DFT results

At the optB88-vdW level, CrFeAs<sub>2</sub> (space group #164) shows a DOS near E<sub>F</sub> (about ±0.2 eV) of 0.589 states/eV per atom, a mean Fermi velocity ⟨v<sub>F</sub>⟩ of 3.582 10⁵ m/s, a spin polarisation of the electronic states near the Fermi level of 37.69 % and a max. atomic spin moment m<sub>s</sub> of 2.344 μB.

At the PET-OMAD-S (machine-learned potential) level, Ge<sub>2</sub>Sc<sub>2</sub>S<sub>2</sub>Te<sub>3</sub> (space group #8) (6 GPa) shows an average volume per atom of 22.5 Å³/atom.

According to r2SCAN, a sheet of Zr3GeSSe7 (remark: doubtful) has a VBM depth below vacuum of 6.01 eV.

According to LAK, PtRhCu2 (space group R3m) (on the lattice of PtNiCu2) has a calculated band-gap energy of 0.00 eV.

According to PBEsol, InGa<sub>5</sub>N<sub>6</sub> (space group #8) (+4.5% biaxial (001) strain at constant perpendicular cell length) has an elastic strain energy of 53.58 meV atom⁻¹ and a mean in-plane stress σ<sub>∥</sub> (positive = tensile) of 15.13 GPa.

At the PBEsol level, AlB2-type scandium diboride shows a DOS near E<sub>F</sub> (about ±0.2 eV) of 0.308 states/eV per atom, a mean Fermi velocity ⟨v<sub>F</sub>⟩ of 6.076 10⁵ m/s, a Voigt–Reuss–Hill shear modulus of 202.9 GPa, an aggregate Young's modulus Y (VRH) of 455.3 GPa, an elastic stiffness constant C<sub>11</sub> of 512.9 GPa and an elastic stiffness constant C<sub>12</sub> of 49.10 GPa. Experiment gives ScB2 (P6/mmm) a Young's modulus of 480 GPa (experiment quoted from Levchenko et al.).

At the PBEsol level, ScInGaN<sub>3</sub> (space group #156) (-2.4% biaxial (10-10) strain at constant perpendicular cell length) shows a calculated band-gap energy of 1.60 eV.

At the revTPSS level, magnesium germanium nitride (MgGeN<sub>2</sub>) (space group #166) shows an average volume per atom of 13.7 Å³/atom.

At the PET-OMat-S (machine-learned potential) level, NaTl-type NaIn (remark: without LO-TO splitting) shows a highest optical phonon frequency at Γ of 161 cm^-1.

According to PET-OMat-S+D3(BJ) (machine-learned potential), HfTi<sub>2</sub>VO<sub>8</sub> (space group #8) (remark: without LO-TO splitting) has a highest optical phonon frequency at Γ of 868 cm^-1.

At the r2SCAN level, pyrochlore yttrium hafnate (space group #227) (-1% axial strain in the [001] direction) shows a mass per unit volume of 7.598 g/cc, a mean nearest-neighbour distance of 2.110 angstrom, a minimum first-shell distance around O of 2.055 angstrom, a longest center-to-vertex distance in the O coordination polyhedron of 2.256 angstrom and an average transverse strain of 0.248 %.

At the GLLB-SC level, Zn<sub>4</sub>HgTe<sub>5</sub> (space group #44) shows a hole effective mass m<sub>h</sub>* harmonically averaged over directions of 0.171 m₀.

According to PET-OMAD-S (machine-learned potential), Cd<sub>4</sub>Te<sub>3</sub>Se (space group #215) (shear strain of +1.8% between the [001] and [110] directions) has an elastic strain energy of 0.631 meV atom⁻¹ and a shear stress of 0.343 GPa.

According to r2SCAN, Sc<sub>3</sub>InGa<sub>2</sub>N<sub>6</sub> (space group #5) has an average volume per atom of 11.0 Å³/atom.

According to rev-vdW-DF2, boron nitride (BN) (space group #42) (2 GPa) has an a-axis lattice constant of 2.509 angstrom, a lattice constant b of 6.278 angstrom, a unit-cell edge length c of 4.335 angstrom, a mass per unit volume of 2.414 g/cc, a mean nearest-neighbour distance of 1.446 angstrom and a minimum first-shell distance around N of 1.446 angstrom. Measurements on BN (zincblende, F-43m) at ambient pressure find a density of 3.45 g/cm³ (298 K).

At the LDA level, selenium (Se) (space group #152) (-2% isotropic strain within the (0001) plane) shows an elastic strain energy of 3.108 meV atom⁻¹ and a mean in-plane stress σ<sub>∥</sub> (positive = tensile) of -1.027 GPa.

At the SevenNet-l3i5+D3(BJ) (machine-learned potential) level, HfZr<sub>2</sub>Se<sub>6</sub> (space group #12) (+2.4% [100] uniaxial strain, lateral dimensions fixed) shows an elastic strain energy of 4.225 meV atom⁻¹ and a uniaxial stress σ (positive in tension) of 2.256 GPa.

At the PET-MAD-S 1.6 (machine-learned potential) level, InGa2AlSb4 (space group R3m) shows a lowest q = 0 optical phonon frequency ν<sub>opt</sub> (minus sign if imaginary) of 34.31 cm^-1.

According to rev-vdW-DF2, bismuth ferrite (BiFeO<sub>3</sub>) (space group #99) (+1.5% isotropic strain within the (001) plane) has an a-axis lattice constant of 3.770 angstrom, a unit-cell edge length c of 4.653 angstrom, a mass per unit volume of 7.853 g/cc, a mean nearest-neighbour distance of 2.000 angstrom, a minimum first-shell distance around Fe of 1.848 angstrom and a longest center-to-vertex distance in the Fe coordination polyhedron of 1.983 angstrom. Experimentally, unstrained BiFeO3 (R3c) has a density of 8.4 g/cm³.

At the PBE level, cubic cesium lead bromide (-0.8% axial strain in the [111] direction) shows an effective mass of electrons of 0.23 m₀.

At the LDA level, TiAlI6 (space group R3) shows an average volume per atom of 32.7 Å³/atom.

At the PBEsol level, CsO<sub>3</sub>Cl (space group #11) shows an average distance from the Cs site to its 9 nearest neighbors of 3.203 angstrom.

According to r2SCAN, a sheet of ScCl3 (on the lattice of FeCl3) has a hole effective mass m<sub>h</sub>* harmonically averaged over directions of 0.780 m₀.

At the MACE-MPA-0 (machine-learned potential) level, PtCo<sub>7</sub>Ge<sub>7</sub>Si (space group #8) shows a Voigt–Reuss–Hill shear modulus of 69.94 GPa, an aggregate Young's modulus Y (VRH) of 182.1 GPa, a ν<sub>VRH</sub> of 0.302, a polycrystalline P-wave velocity of 5.298 km s⁻¹, an aggregate shear-wave velocity V<sub>S</sub> of 2.823 km s⁻¹ and a Debye temperature Θ<sub>D</sub> from the average sound velocity of 394.1 K.

At the LDA (VWN) level, SnPtS<sub>2</sub>Se<sub>2</sub> (space group #6) (8 GPa) shows a calculated band-gap energy of 0.00 eV.

According to PBEsol, L12-ordered FeAu<sub>3</sub> (remark: not the ground state) has a mass per unit volume of 16.80 g/cc, a mean nearest-neighbour distance of 2.827 angstrom, an a-axis lattice constant of 3.998 angstrom and an average distance from the Fe site to its 12 nearest neighbors of 2.827 angstrom.

At the SevenNet-0 (machine-learned potential) level, Sc<sub>8</sub>P<sub>3</sub>I<sub>3</sub> (space group #12) (-1.5% axial strain in the [001] direction) shows an average volume per atom of 24.1 Å³/atom.

According to PET-OMat-S (machine-learned potential), Fe<sub>2</sub>GaP (space group #4) (remark: without LO-TO splitting) has a highest optical phonon frequency at Γ of 429 cm^-1.

At the PBE level, Sn<sub>2</sub>Ge<sub>5</sub>Si (space group #6) (+3% axial strain in the [100] direction) shows an average volume per atom of 26.9 Å³/atom.

At the PBEsol level, TiVMnFe (space group #99) (2.5 GPa) shows an average volume per atom of 11.9 Å³/atom.

At the GW (G₀W₀@PBE) level, InGa<sub>2</sub>AlO<sub>6</sub> (space group #146) shows a calculated band-gap energy of 4.41 eV.

According to r2SCAN, rhombohedral germanium selenide has a calculated band-gap energy of 0.51 eV. Experiment gives GeSe (orthorhombic, Pnma) a band gap of 1.16 eV.